{"compound": "tetragonal LaFeAl2O6 (lanthanum iron aluminum oxide)", "space_group": "P4/mmm", "method": "GGA-PBEsol", "remark": "doubtful", "density of states within about 0.2 eV of the Fermi level [states/eV per atom]": 0.123, "spin polarisation near the Fermi level [%]": -86.00}
{"compound": "WMoSe4", "space_group": "P-6m2", "method": "PBE+D3(BJ)", "volume [Å³ per atom]": 19.8}
{"compound": "ε-CoSi", "method": "GGA-PBE", "volume [Å³ per atom]": 10.9}
{"compound": "orthorhombic GeSe", "method": "rev-vdW-DF2", "volume [Å³ per atom]": 23.5, "lab value": "volume = 22.57 Å³/atom (diffraction)"}